Compound & Space group & Method & E_g (HSE06) [eV] & measured \\
\hline
Co2F7 & P-1 & hybrid DFT (HSE06) & 2.34 & - \\
Cu2MnO4 & Imma & hybrid DFT (HSE06) & 0.31 & - \\
TiWO4 & C2/m & hybrid DFT (HSE06) & 0.00 & - \\
TiVO3 & R-3 & hybrid DFT (HSE06) & 1.65 & - \\
Mg2ScRuO6 & P1 & hybrid DFT (HSE06) & 2.55 & - \\
Cu2CoMnS4 & I-42m & hybrid DFT (HSE06) & 0.00 & - \\
MnS2 & Pnnm & hybrid DFT (HSE06) & 0.97 & MnS2 (Pa-3): band gap = 2.0 eV (approximate value quoted from Zhou et al.) \\
YbYAlO4 & I4mm & hybrid DFT (HSE06) & 1.31 & - \\
MnCrO4 & Cmmm & hybrid DFT (HSE06) & 1.68 & - \\
LiNiO2 & P2/c & hybrid DFT (HSE06) & 2.16 & LiNiO2 (R-3m): band gap = 0.4 eV (powder) \\
Sr2CoFeO6 & P4/mmm & hybrid DFT (HSE06) & 0.00 & - \\
Ru2ClF5 & C2 & hybrid DFT (HSE06) & 1.82 & - \\
rhombohedral CrCl3 & R-3 & hybrid DFT (HSE06) & 3.90 & optical gap = 1.76 eV (single crystal, low-temperature absorbance) \\
LuUF8 & P-4 & hybrid DFT (HSE06) & 3.31 & - \\
Ba3Ti2Tc2O11 & Cmm2 & hybrid DFT (HSE06) & 2.25 & - \\
CuCoF6 & C2/m & hybrid DFT (HSE06) & 3.06 & - \\
Mn2O3 & Im-3 & hybrid DFT (HSE06) & 0.00 & Mn2O3 (ζ, perovskite, P-1): band gap = 0.45 eV (direct) \\
LiCrVTe3 & R-3 & hybrid DFT (HSE06) & 0.42 & - \\
TiTaO4 & I41md & hybrid DFT (HSE06) & 2.08 & - \\
SrCuIO6 & R3 & hybrid DFT (HSE06) & 2.19 & - \\
Co3Fe2Cl12 & P-31m & hybrid DFT (HSE06) & 2.47 & - \\